Task: estimate the DFT-PBEsol result for chalcopyrite Ga0.5Al0.5As.
Answer: volume 22.8 Å³/atom

Q: What does DFT-r2SCAN give for rock salt ZnO (at 12 GPa)?
A: The mean electron mass is 0.23 m_e.
Measurements on ZnO (hexagonal (C6v), P63mc) at ambient pressure find an electron mass of 0.28 m_e (single crystal).

Task: estimate the Stillinger-Weber (force field) result for zinc-blende ZnS (F-43m) (+1.6% biaxial strain in the (001) plane).
Answer: energy relative to the unstrained cell 2.560 meV/atom and mean in-plane stress, positive in tension 1.300 GPa

Task: estimate the DFT-PBEsol result for tetragonal TiAl (P4/mmm, No. 123) (3 + 3 superlattice).
Answer: density of states within about 0.4 eV of the Fermi level 0.944 states/eV per atom, Drude plasma energy (mean over directions) 4.242 eV, Drude plasma energy (in the basal plane) 4.463 eV, Drude plasma energy (along c) 3.760 eV, resistivity times mean free path, ρλ (mean over directions) 10.91 10⁻¹⁶ Ω m² and resistivity times mean free path, ρλ (in the basal plane) 9.592 10⁻¹⁶ Ω m²

Q: What does DFT-r2SCAN give for HfSiC2 (R3m) (on the lattice of TiSiC2)?
A: The mean distance to the nearest neighbour is 1.895 Å and the mean distance from the Hf site to its 4 nearest neighbours is 2.058 Å.

Q: What does BLYP give for Hf2Ge (I4/mcm) (remark: doubtful: the k-mesh, or the interpolation on it, may be too coarse)?
A: The density of states within about 0.2 eV of the Fermi level is 0.418 states/eV per atom.

Task: estimate the rSCAN result for cubic CsO4Cl (F-43m, No. 216).
Answer: computed band gap 6.33 eV

Task: estimate the revPBE result for trigonal B2NP (P3m1, No. 156).
Answer: mean electron mass 0.43 m_e

Task: estimate the AM05 result for wurtzite AlN (P63mc) (at 10 GPa).
Answer: computed smallest direct gap 4.647 eV
Measurements on AlN (adamantine, P63mc) at ambient pressure find a band gap of 6.2 eV (300 K).

Q: What does DFT-PBEsol give for bcc Rb (+0.8% biaxial strain in the (001) plane) (remark: doubtful: the k-mesh, or the interpolation on it, may be too coarse)?
A: The volume is 86.3 Å³/atom.
Experimentally, unstrained Rb (Im-3m) has a volume of 88.23 Å³/atom (77 K, diffraction).

Task: estimate the DFT-r2SCAN result for NaTl-type LiCd.
Answer: volume 18.6 Å³/atom

Q: What does DFT-PBE give for bcc W (+1% biaxial strain in the (111) plane)?
A: The density of states within about 0.2 eV of the Fermi level is 0.450 states/eV per atom, the mean Fermi velocity is 8.065 10⁵ m/s, the Drude plasma energy (mean over directions) is 7.630 eV, the Drude plasma energy (in the basal plane) is 7.588 eV, the Drude plasma energy (along c) is 7.713 eV and the resistivity times mean free path, ρλ (mean over directions) is 8.315 10⁻¹⁶ Ω m².
In experiments on W (Im-3m), the product of resistivity and mean free path is 10.1 10⁻¹⁶ Ω m² (film, by Fuchs' model, Fuchs-Sondheimer fit of resistivity against thickness). In experiments on unstrained W (Im-3m), the plasma energy is 7 eV (infrared surface-wave interferometry), the plasma energy is 6.41 eV (Drude fit by eye to infrared optical constants) and the plasma energy is 6.4 eV.

Task: estimate the PET-OMAD-S (machine-learned potential) result for L21 NbRu2Al (at 3 GPa).
Answer: volume 14.2 Å³/atom
Experiment gives NbRu2Al (Fm-3m) at ambient pressure a volume of 14.43 Å³/atom (diffraction).

Q: What does DFT-PBEsol give for alpha-GeTe?
A: The volume is 26.2 Å³/atom.
As measured, GeTe (Fm-3m) has a volume of 27.27 Å³/atom (diffraction).

Task: estimate the PET-OMAD-S (machine-learned potential) result for monoclinic ordered TaAs0.25P0.75 (C2, No. 5).
Answer: energy of formation -0.91 eV/atom

Q: What does DFT-PBE give for AlB2-type ZrB2?
A: The volume is 10.3 Å³/atom.
In the lab, it shows a volume of 10.18 Å³/atom (diffraction).

Task: estimate the DFT (LDA) result for face-centered cubic Pt (+2.4% biaxial strain in the (001) plane).
Answer: density of states within about 0.2 eV of the Fermi level 1.741 states/eV per atom, mean Fermi velocity 4.365 10⁵ m/s, Drude plasma energy (mean over directions) 8.936 eV, Drude plasma energy (in the basal plane) 8.895 eV, Drude plasma energy (along c) 9.018 eV and resistivity times mean free path, ρλ (mean over directions) 3.503 10⁻¹⁶ Ω m²
In the lab, unstrained Pt (Fm-3m) shows a plasma energy of 5.15 eV (Drude fit by eye to infrared optical constants). In the lab, unstrained Pt (fcc, Fm-3m) shows a plasma energy of 5.15 eV (optical).

Q: What does PBEsol on HSE06 bands + SOC give for rhombohedral GaBP2 (R3m, No. 160)?
A: The electron mobility at 300 K (mean over directions) is 487.9 cm²/(V s), the electron mobility at 300 K (in the basal plane) is 454.4 cm²/(V s), the electron mobility at 300 K (along c) is 554.8 cm²/(V s), the hole mobility at 300 K (mean over directions) is 566.6 cm²/(V s), the hole mobility at 300 K (in the basal plane) is 725.5 cm²/(V s) and the hole mobility at 300 K (along c) is 249.0 cm²/(V s).

Task: estimate the HSE06@PBE result for cubic SrF2 (-0.75% biaxial strain in the (110) plane).
Answer: computed band gap 9.16 eV

Task: estimate the DFT-PBEsol result for cubic HgTe (F-43m, No. 216).
Answer: volume 34.6 Å³/atom
In experiments on HgTe (F-43m), the volume is 33.70 Å³/atom (diffraction).

Q: What does r2SCAN+D3(BJ) give for rhombohedral NaN3?
A: The computed smallest direct gap is 4.862 eV.

Q: What does DFT-PBE give for Ti2TaRu3 (P4/mmm) (remark: doubtful)?
A: The density of states within about 0.2 eV of the Fermi level is 0.538 states/eV per atom.

Task: estimate the DFT-r2SCAN result for trigonal Hf2CO (P-3m1, No. 164).
Answer: lowest optical phonon at the zone centre (negative if imaginary) 129.8 cm⁻¹

Q: What does DFT-r2SCAN give for rock salt LaTe (Fm-3m, No. 225) (at 4.5 GPa)?
A: The electrons' mean free path at 300 K is 6.061 nm.